Simulation summary

PBEsol predicts that Co₄Cu₃Al₇ in No. 156 (+1.6% uniaxial strain parallel to [112̄0]) has a magnetic moment per atom of 0.21 μ_B/atom.
PBE predicts that RuNi₃Si₄ in No. 146 has a volume per atom of 11.9 Å3/atom.
GFN1-xTB (tight binding) gives a freestanding sheet of WMoS₄ (in-plane uniaxial ε = +1.5%, ⊥ shortest lattice translation) a strain energy of 2.632 meV/atom and an in-plane uniaxial stress (+ tensile, − compressive) of 1.691 N/m.
rev-vdW-DF2 predicts that GeSi₃C₃Sn in No. 156 (under 2 GPa) has a mean density of states in a window of roughly ±0.4 eV centred on E_F of 0.155 states/eV per atom.
PBE predicts that TaCo₂Ag in No. 225 (in the unit cell of TaRu₂Ag) has a calculated band-gap energy of 0.00 eV.
PBE+D3(BJ) gives PtMoSe₂Te₂ in No. 156 a K_0 of 47 GPa.
PBEsol predicts that Sc₂GaN₃ in No. 187 has a Θ_D (elastic) of 575.7 K.
PBE gives PdCo₃Ge₂Si₂ in No. 6 an average distance from the Co site to its 10 nearest neighbors of 2.568 angstrom.
rigid-ion Morse (force field) gives hexagonal GeO₂ a volume per atom of 16.6 Å3/atom. Experimentally, it has a volume of 13.54 Å³/atom (298 K, diffraction).
rev-vdW-DF2 gives Mo₂SeTe₃ in No. 187 (-0.5% isotropic strain within the (0001) plane) a lattice parameter a of 3.458 angstrom, a lattice constant c of 27.67 angstrom, a density ρ of 7.576 g/cc, an average nearest-neighbor distance of 2.669 angstrom, a distance from molybdenum to the closest atom in its first coordination shell of 2.566 angstrom and a largest Mo–ligand distance in the first coordination shell of 2.726 angstrom.
PET-OMAD-S (machine-learned potential) predicts that Hf4ZrN5 in I4/m has a lowest Γ-point phonon frequency excluding acoustic modes (imaginary reported as negative) of 123.0 1/cm.
LDA predicts that CuCrS₂ in No. 160 has a highest spin magnetic moment among all atomic sites of 2.824 μ_B. In the lab, CuCrS2 (R3m) shows an ordered moment of 2.37 μB (for Cr, by neutron diffraction).
PBE predicts that AlTaO4 in Pbcn (-1% biaxial strain in the (100) plane) has a strain energy of 2.725 meV/atom and a direction-averaged in-plane stress σ_ip (positive for tension) of -4.001 GPa.
PET-MAD-S 1.6+D3(BJ) (machine-learned potential) predicts that wolframite-type ScTaO₄ (-4.5% isotropic strain within the (001) plane) has a volume per atom of 10.9 Å3/atom.
PBEsol predicts that ilmenite-type NaNbO3 in R-3 has a density ρ of 4.252 g/cc, an average nearest-neighbor distance of 1.986 angstrom, a lattice parameter a of 5.330 angstrom, a lattice constant c of 15.61 angstrom and an average distance from the Nb site to its 6 nearest neighbors of 2.005 angstrom. In the lab, NaNbO3 (R-3) shows a = 5.335, c = 15.611 Å (powder, Powder X-ray Rietveld refinement). In the lab, NaNbO3 (orthorhombic, Pbcm) shows a density of 4.55 g/cm³.
LDA predicts that Cs₂Cd₂Cl₃Br₃ in No. 187 (remark: doubtful) has a hole effective mass (harmonic mean over directions) of 0.980 m0.